Cr4Al3 (I4/mmm, tetragonal), +0.8% biaxial strain parallel to (001); r²SCAN (remark: doubtful); volume 14 Å³ per atom
Cu6Hf2ZrAs6 (P-31m, trigonal); GGA-PBEsol; volume 17 Å³ per atom
CaPdAl6 (P4/mmm); revTPSS; volume 19 Å³ per atom
Sc2HfPd (P4/mmm, tetragonal); MS2; volume 20 Å³ per atom
C5H5ClISb (P21/m, monoclinic); r²SCAN+D3(BJ); volume 17 Å³ per atom
AlB2-type TiB2 (P6/mmm); LDA; volume 8 Å³ per atom [observed: volume = 8.59 Å³/atom (diffraction)]
Pb2CaNAs (P4/mmm, tetragonal); r²SCAN; volume 24 Å³ per atom
bcc Sn (Im-3m); SCAN; volume 27 Å³ per atom [observed: Sn (I41/amd): volume = 27.05 Å³/atom (diffraction)]
Cu2SiSe3 (Cm, monoclinic), ordered Cm structure with 50% unlike-atom pairs; GGA-PBEsol (remark: doubtful: it relaxed to a cell whose proportions differ from the given one's by over 8%); volume 21 Å³ per atom
C10H10Br2N2 (P-1, triclinic), P = 2 GPa; r²SCAN+D3(BJ); volume 10 Å³ per atom
Mo3Rh4Ni (Cmm2, orthorhombic); r²SCAN+rVV10; volume 14 Å³ per atom
Pb3MgS4 (P4/mmm), +1% biaxial strain in the (001) plane; GGA-PBEsol; volume 24 Å³ per atom
Co21B6Sn2 (Fm-3m, cubic); GGA-PBEsol; volume 10 Å³ per atom
Ru3CoNiAl5 (P4mm, tetragonal), P = 12 GPa; r²SCAN; volume 12 Å³ per atom
Hf2CoAl3 (P63/mmc, hexagonal); rSCAN; volume 16 Å³ per atom
Ga3AlSe3S (P3m1), +1.5% biaxial strain in the (0001) plane; HSE06+D3; volume 25 Å³ per atom
PdAl2 (Fm-3m, cubic), P = 16 GPa; MEAM (force field); volume 14 Å³ per atom
CsCdCoH6 (P312, trigonal), P = 3 GPa; r²SCAN; volume 13 Å³ per atom
LaPdSb (P63/mmc, hexagonal); PET-MAD-S 1.6 (machine-learned potential); volume 26 Å³ per atom
Cr3W6Re2 (C2/m, monoclinic); r²SCAN; volume 15 Å³ per atom
Zr3Pt2Si4 (C2/m, monoclinic), +0.75% biaxial strain parallel to (010); revTPSS; volume 17 Å³ per atom
AgC6F5 (Cmcm, orthorhombic); HSE06+D3; volume 13 Å³ per atom [observed: volume = 13.15 Å³/atom (173 K, diffraction)]
TaPt3Se8 (C2/m, monoclinic), P = 8 GPa; HSE06+D3(BJ); volume 18 Å³ per atom
Ca2Au2Cu3 (C2/m), +2.4% uniaxial strain along [001]; r²SCAN; volume 19 Å³ per atom